Computed values

tiemannite (mercury selenide); DFT-PBEsol (remark: without LO-TO splitting); maximum zone-center phonon frequency (no LO-TO splitting): 125 1/cm [measured: highest zone-centre phonon = 133 cm⁻¹ (90 K, Raman scattering)]